orthorhombic Ca3AlSb3 [Pnma, No. 62] / HSE06 / calculated direct band gap 0.77 eV / calculated band-gap energy (incl. SOC) 0.56 eV [measured: band gap 0.65 eV]
V7Pd [Pm-3] / PBE / volumetric mass density 6.98 g cm⁻³ / ΔE vs. competing phases -10 meV atom⁻¹ / cohesion energy 5.25 eV per atom / density of states at the Fermi level 1.44 per eV per atom
ilmenite-type NiMnO3 / r2SCAN+rVV10 / magnetic moment 0.2 Bohr magnetons per atom [measured: saturation moment per atom 0.152 μB (0 K)]
orthorhombic Sr3Co2O5Cl2 [Immm, No. 71] / PBE / volume 16 Å^3/atom [measured: Sr3Co2O5Cl2 (I4/mmm): volume 15.33 Å³/atom (diffraction)]
hexagonal Ca2NpN2 [P63/mmc, No. 194] / r2SCAN / volumetric mass density 5.79 g cm⁻³ / ΔE vs. competing phases 41 meV atom⁻¹ / cohesion energy 4.80 eV per atom / density of states at the Fermi level 0.39 per eV per atom
orthorhombic ScCoSb [Pnma, No. 62] / r2SCAN / modulus of rigidity 54 GPa / Young modulus 139 GPa
orthorhombic RbLiBe2O3 [Cmcm, No. 63] / r2SCAN+rVV10 / volume 15 Å^3/atom
tetragonal Na2PbI4 [I4/mmm, No. 139] / DD-r2SCANH with spin-orbit coupling / calculated bandgap 2.2 eV
Na2O2 [P-62m] / r2SCANh / calculated direct band gap 4.05 eV / volumetric mass density 2.69 g cm⁻³ [measured: density 2.55 g/cm³ (293 K)]
trigonal Mg3NiAs2 [P-3m1, No. 164] / HSE06 / calculated direct band gap 0.71 eV
hexagonal Ba2SrCl6 [P-6, No. 174] / HSE06 / calculated bandgap 6.0 eV
orthorhombic K2Ag2F5 [Pmn21, No. 31] / r2SCAN / volumetric mass density 4.03 g cm⁻³ / ΔE vs. competing phases 56 meV atom⁻¹ / cohesion energy 3.31 eV per atom / density of states at the Fermi level 0.23 per eV per atom
LaPdSi3 [I4mm] / r2SCAN / magnetic moment 0.0 Bohr magnetons per atom
Cs2RbNiO3 [Amm2] / r2SCAN / magnetic moment 0.0 Bohr magnetons per atom
monoclinic NaMnSe2 [Pm, No. 6] / r2SCAN / volumetric mass density 3.90 g cm⁻³ / ΔE vs. competing phases 170 meV atom⁻¹ / cohesion energy 3.18 eV per atom
USb2O6 [Cmc21] / HSE06 / calculated bandgap 3.0 eV
cubic LiAgS [F-43m, No. 216] / r2SCAN+rVV10 / magnetic moment 0.0 Bohr magnetons per atom
trigonal Ag2MnF6 [P-3m1, No. 164] / PBE / volume 13 Å^3/atom
hexagonal MnCuGa [P63/mmc, No. 194] / r2SCAN / volume 14 Å^3/atom
rhombohedral Li4SrTe3 [R-3m, No. 166] / PBE / calculated direct band gap 2.95 eV
cubic PbFeU6O16 [Fm-3m, No. 225] / r2SCAN+U+rVV10 / formation enthalpy -3.2 eV per atom
α-quartz silica / r2SCAN+U / formation enthalpy -3.1 eV per atom [measured: formation enthalpy -910.9 kJ/mol (low quartz (α-quartz), 298 K)]
orthorhombic LuYCl6 [Amm2, No. 38] / r2SCAN / magnetic moment 0.0 Bohr magnetons per atom
tetragonal SrIr2GeAs [P4/nmm, No. 129] / r2SCAN / volumetric mass density 10.54 g cm⁻³ / ΔE vs. competing phases 38 meV atom⁻¹ / cohesion energy 5.23 eV per atom / density of states at the Fermi level 0.36 per eV per atom